Computed values

Crystal & Space group & Functional & Electronic permittivity by r2SCAN & experimental value \\
\hline
TlHgF$_{3}$ & Pnma, No. 62 & DFT (r2SCAN) & 3.58 & - \\
RbKO & P4/nmm, No. 129 & DFT (r2SCAN) & 3.15 & - \\
chalcopyrite copper aluminum disulfide & I$\bar{4}$2d, No. 122 & DFT (r2SCAN) & 5.92 & - \\
BiCdO$_{2}$Cl & Cmcm, No. 63 & DFT (r2SCAN) & 4.92 & - \\
barium magnesium orthosilicate & P6$_{3}$, No. 173 & DFT (r2SCAN) & 2.79 & - \\
RbAsCl$_{6}$ & R$\bar{3}$m, No. 166 & DFT (r2SCAN) & 3.38 & - \\
ZnAl3TiN5 & R3m & DFT (r2SCAN) & 6.63 & - \\
LuAP perovskite & - & DFT (r2SCAN) & 3.83 & - \\
kaolinite (Al$_{2}$Si$_{2}$O$_{5}$(OH)$_{4}$) & - & DFT (r2SCAN) & 2.47 & - \\
SrAuTeF & Cmme, No. 67 & DFT (r2SCAN) & 6.36 & - \\
Ra$_{2}$CaI$_{6}$ & P$\bar{6}$2m, No. 189 & DFT (r2SCAN) & 4.24 & - \\
3R-copper aluminum oxide & - & DFT (r2SCAN) & 5.25 & electronic permittivity 5.1 (single crystal, in the basal plane, fit to refractive-index dispersion from interference fringes) \\
K2PtCl6-type rubidium hafnium chloride & - & DFT (r2SCAN) & 2.88 & - \\
HgHfCl$_{6}$ & R$\bar{3}$, No. 148 & DFT (r2SCAN) & 4.19 & - \\
WCdPb$_{2}$O$_{6}$ & Fm-3m & DFT (r2SCAN) & 6.19 & - \\
RbNaIn2Te4 & I422 & DFT (r2SCAN) & 7.13 & - \\
MgH(BH4) & I-4 & DFT (r2SCAN) & 2.33 & - \\
Cs$_{2}$HgGeTe$_{4}$ & I$\bar{4}$2m, No. 121 & DFT (r2SCAN) & 6.82 & - \\
RbScS2 & R-3m & DFT (r2SCAN) & 5.14 & - \\
SrBi$_{2}$O$_{6}$ & P$\bar{3}$1m, No. 162 & DFT (r2SCAN) & 4.05 & - \\
LiLuO$_{2}$ & I4$_{1}$/amd, No. 141 & DFT (r2SCAN) & 3.65 & - \\
Ca$_{3}$SbCl$_{3}$ & Pm$\bar{3}$m, No. 221 & DFT (r2SCAN) & 4.16 & - \\
KSc$_{2}$InSe$_{4}$ & P2/m, No. 10 & DFT (r2SCAN) & 8.39 & - \\
AgBiOI$_{2}$ & P4/nmm, No. 129 & DFT (r2SCAN) & 6.41 & - \\
Sr$_{2}$MgP$_{2}$ & Cmc2$_{1}$, No. 36 & DFT (r2SCAN) & 6.86 & - \\
AgCuBr$_{2}$ & I$\bar{4}$2d, No. 122 & DFT (r2SCAN) & 4.87 & - \\
LaTeCl & P4/nmm, No. 129 & DFT (r2SCAN) & 7.50 & - \\
WO3 & Pm-3m & DFT (r2SCAN) & 7.85 & WO3 (P21/c): electronic permittivity 5 (300 K) \\
defect chalcopyrite CdAl2S4 & I-4 & DFT (r2SCAN) & 4.62 & - \\
Li$_{2}$BeP$_{4}$O$_{12}$ & P$\bar{4}$2$_{1}$c, No. 114 & DFT (r2SCAN) & 2.38 & - \\
Na$_{4}$VO$_{4}$F & P2$_{1}$, No. 4 & DFT (r2SCAN) & 2.35 & - \\
Ba$_{2}$HfO$_{4}$ & I4/mmm, No. 139 & DFT (r2SCAN) & 4.07 & - \\